First-principles data

crystal, space group, case, method, remark, result, observed
CaFeVP4O14, P1, -, r2SCAN+U, -, bulk modulus 64 GPa, -
Sn2Cu5, Cmcm, -, GGA-PBEsol, -, magnetization M 0.00 Bohr magnetons per atom, -
NiWB2, Amm2, -, r²SCAN, -, formation energy from the elements -0.24 eV/atom, -
MoTa8, I4/mmm, -, r²SCAN, -, density 16.09 g cm⁻³; E_hull (compound itself excluded from the hull) 17 meV atom⁻¹; E_coh 7.69 eV/atom; DOS(E_F) 1.11 per eV per atom, -
geikielite (magnesium titanate), R-3, -, HSE06+D3, -, calculated E_gap 5.42 eV, band gap = 3.7 eV (geikielite)
MnY3O7, C2221, -, HSE, -, calculated E_gap 1.87 eV, -
VZrO4, P2/c, (1 0 -1) surface, r²SCAN, -, γ_surf 1.29 J/m^2, -
calcium orthotellurate (Ca3TeO6), R-3, -, r²SCAN, -, mean atomic volume 14.1 Å³/atom, -
Ti3Mn, Immm, -, r²SCAN, -, formation energy from the elements -0.06 eV/atom, -
antifluorite magnesium silicide, -, -, "r2SCAN, quasi-harmonic to first order", -, α_V/3 at 300 K (r2SCAN) 13.76 ×10⁻⁶ K⁻¹; r²SCAN mean coefficient of linear thermal expansion (CLTE) between 300 and 1000 K 14.9 ×10⁻⁶ K⁻¹; r2SCAN Grüneisen parameter γ at 300 K 1.34; (∂P/∂T)_V at 300 K (r2SCAN) 2.34 MPa/K, "linear thermal expansion coefficient = 14.8 10⁻⁶/K (CaF2 type), Grüneisen parameter = 1.17 (polycrystal, 295 K, macroscopic value from thermal expansion and calorimetry)"
Rb2N2Cl, C2/m, -, r²SCAN, -, offset of the first spectral maximum above the first inflection 0.5 eV, -
ordered SiTe0.5Se0.5, Pm, -, GGA-PBEsol, -, mean atomic volume 22.3 Å³/atom, -
MgHgCd2Se4, I-42m, -, r²SCAN, -, shear modulus of elasticity 15 GPa; Young's modulus E 42 GPa, -
ZrTiN2, R-3m, -, r²SCAN, -, shear modulus of elasticity 167 GPa; Young's modulus E 415 GPa, -
potassium orthonitrate (K3NO4), Pnma, (0 0 1) surface, r²SCAN, may be polar, γ_surf 0.44 J/m^2, -
ordered Sc0.25Al0.75N, Amm2, -, "an independent-particle absorption spectrum (r2SCAN, shifted to HSE06's gap)", -, calculated absorption onset offset E_onset − E_g 0.64 eV; optical anisotropy Δn (589 nm) 0.024; n at 589 nm 2.22, -
BeZnGe2N4, I-4, -, r²SCAN, -, magnetization M 0.00 Bohr magnetons per atom, -
VTa4MgO12, P1, -, Boltzmann equation in r2SCAN+U, without scattering by spins, "lattice thermal conductivity anisotropy κ_max/κ_min at 300 K (r2SCAN+U, BTE) 1.51; κ_lat along the lowest-conductivity axis (T = 300 K, BTE, r²SCAN+U) 6.44 W/(m·K); orientation-averaged phonon thermal conductivity at T = 300 K from r²SCAN+U Boltzmann transport calculations 8.15 W/(m·K)", -
CaSiTeO6, P312, -, r²SCAN, -, mean atomic volume 11.8 Å³/atom, -
Nd2Co2In, Cmmm, -, "r2SCAN, at 300 K with vibrations", -, "mean atomic volume at T = 300 K (r²SCAN, lattice vibrations included) 23.05 Å³/atom", -
AlFe4Ge, C2/m, -, GGA-PBEsol, -, mean spin polarization of the phonon-limited electrical conductivity 69 %; maximum spin polarization of the phonon-limited current over all directions 74 %; magnitude of the mean phonon-limited current spin polarization 69 %; phonon contribution to the resistivity at T = 300 K along the best-conducting axis 10.01 μΩ·cm, -
Mg2Ba, P63/mmc, -, linear response in r2SCAN, -, electron-phonon coupling constant λ 0.41, -
CsSbTeO6, Imma, -, Boltzmann equation in the hybrid HSE06, -, HSE06 BTE fraction of phonon thermal conductivity arising from intermode tunneling at 300 K 5.20 %; max-to-min anisotropy ratio of the phonon thermal conductivity at 300 K from HSE06 BTE calculations 1.14; HSE06 Boltzmann-transport lattice thermal conductivity κ_l along the poorest-conducting direction at 300 K 6.14 W/(m·K); average frequency-normalised phonon broadening at 300 K at the HSE06 level 1.3 %; average lattice thermal conductivity at 300 K (HSE06) 6.48 W/(m·K), -
silver subfluoride (Ag2F), P-3m1, -, anisotropic Eliashberg theory in r2SCAN, -, "anisotropic Migdal–Eliashberg critical temperature T_c (r²SCAN, SOC-corrected where applicable) 0.0 K", -
La3Cu2In3, C2/m, -, "Meep, on r2SCAN", -, 365 nm extinction ratio as a wire-grid polarizer 22.8 dB; wire grid polarizer transmission (365 nm) 65 %, -
ZnPt3La4, Pmm2, -, "Eliashberg theory (on r2SCAN's linear response, with PBEsol's spin-orbit correction)", -, "λ_ep⟨(ħω)²⟩ 52.1 meV²; logarithmic moment ω_log of the Eliashberg spectral function at the r2SCAN level, after any spin-orbit correction 8.2 meV", -
HfGeTe4, Cmc21, -, r2SCAN+D4, -, shear modulus of elasticity 19 GPa; Young's modulus E 46 GPa, -
beta-lead(II) oxide, -, (1 0 0) surface, r2SCAN+rVV10, -, IP 5.00 eV, -
PtSrSi, P-6m2, -, r²SCAN, -, bulk modulus 84 GPa, -
HgCu2SiTe3S, Cm, -, r²SCAN, -, largest principal value of the r2SCAN BTE lattice thermal conductivity tensor at 300 K 1.20 W/(m·K), -
MnO5Se, C2/c, (0 1 0) surface, r²SCAN, perhaps lowered by a distortion, γ_surf 0.55 J/m^2, -
Sm4O4Se3, Amm2, -, r2SCAN+rVV10, -, formation energy from the elements -3.12 eV/atom, -